First-principles data

GeSi3C6 (space group Cm) by PBE => lattice constant a 16.90 Å, lattice constant b 2.824 Å, lattice constant c 4.277 Å, density 3.841 g/cm³, mean distance to the nearest neighbour 1.721 Å, β of the conventional cell 104.2 °
In2GaAlO6 (space group R3) by PBE => hole mass (harmonic mean over directions) 1.774 m_e
germanium dioxide (space group C2) by PBEsol => density 2.946 g/cm³, lattice constant b 12.74 Å, lattice constant c 5.164 Å, β of the conventional cell 114.1 °; vs lab value: GeO2 (phase not stated): density 4.228 g/cm³ (298 K)
NiFe2 (space group P-3m1), on the lattice of NiAl2 by RPBE => density of states within about 0.2 eV of the Fermi level 1.091 states/eV per atom, mean Fermi velocity 2.600 10⁵ m/s, spin polarisation near the Fermi level -71.51 %, largest spin moment on one atom 2.896 μB
AgLiTa2O6 (space group Cmmm), at 6 GPa by PBE => longest distance from Ta to its first shell of neighbours 1.992 Å, change in volume -3.514 %
Mg2SiO4 (space group Fd-3m), -2.4% uniaxial strain along [110] by MACE-MPA-0+D3(BJ) (machine-learned potential) => energy relative to the unstrained cell 5.285 meV/atom, uniaxial stress, positive in tension -7.547 GPa
Nb4N2O (space group P-6m2) by MACE-MPA-0 (machine-learned potential) => volume 13.0 Å³/atom
alpha-silicon nitride, under biaxial strain of +0.5% in the (0001) plane by GFN1-xTB (tight binding) => theoretical smallest direct gap 4.737 eV; vs lab value: unstrained Si3N4 (P31c): optical gap 5.6 eV (powder, diffuse reflectance edge)
ordered Mg0.25Zn0.75O (space group P3m1) by PBEsol (remark: without LO-TO splitting) => highest zone-center phonon frequency 583 cm-1
AuCuSn2 (space group P-3m1) by PET-OMAD-S (machine-learned potential) => shear modulus (Hill average) 28.21 GPa, Young's modulus (Hill average) 76.21 GPa, elastic constant C11 110.9 GPa, elastic constant C12 72.54 GPa, elastic constant C13 62.50 GPa, elastic constant C33 151.9 GPa
Cu3AsS4 (space group Pmn21), +1% biaxial strain in the (001) plane by PBE => longest distance from As to its first shell of neighbours 2.318 Å, strain normal to the (001) plane -0.704 %
SiPbN2F2 (space group Cmmm) by PBEsol (remark: doubtful) => shortest distance from Pb to its first shell of neighbours 2.026 Å, longest distance from Pb to its first shell of neighbours 2.026 Å
TiNiAl (space group Amm2), uniaxially strained by +3% along [010], zero transverse strain by LDA => mean distance to the nearest neighbour 2.456 Å, shortest distance from Ni to its first shell of neighbours 2.350 Å, longest distance from Ni to its first shell of neighbours 2.871 Å
HfNI, sheet by PET-OMAD-S (machine-learned potential) => mean in-plane Young's modulus of the sheet 145.2 N/m
SrLa2Hf3O9 (space group P-3m1), lattice fixed to that of SrLa2Ti3O9 by PBE => density of states within about 0.4 eV of the Fermi level 0.351 states/eV per atom
Fe3Ir6GeSi2 (space group P-3m1), lattice fixed to that of Fe3Co6GeSi2 by PBE => net magnetic moment 0.78 μB/atom
W6MoN7 (space group P-6m2), under biaxial strain of +3% in the (11-20) plane by r2SCAN => volume 10.6 Å³/atom
RbKAu6S4 (space group Cm), -0.75% uniaxial strain along [001] by PBE => longest distance from K to its first shell of neighbours 4.029 Å, mean transverse strain 0.321 %
Sn2SbI (space group P4/mmm) by PBE => lowest optical phonon at the zone centre (negative if imaginary) -68.66 cm⁻¹
niobium phosphide (space group I4_1md), under biaxial strain of -1% in the (001) plane by PBE => energy relative to the unstrained cell 4.043 meV/atom, mean in-plane stress, positive in tension -3.854 GPa
WPb2 (space group P6_222) by LDA => density of states within about 0.2 eV of the Fermi level 0.702 states/eV per atom
TaNb2WC4 (space group Pmm2) by PBEsol => density of states within about 0.2 eV of the Fermi level 0.633 states/eV per atom
iridium diselenide (space group P-3m1), under biaxial strain of -1.2% in the (0001) plane by PBE+D3(BJ) => volume 19.2 Å³/atom; vs lab value: unstrained IrSe2 (Pnma): volume 19.35 Å³/atom (diffraction)
beta-lithium arsenate, uniaxial strain ε = -1.2% along [001] by PBEsol => mean electron effective mass 0.60 m_e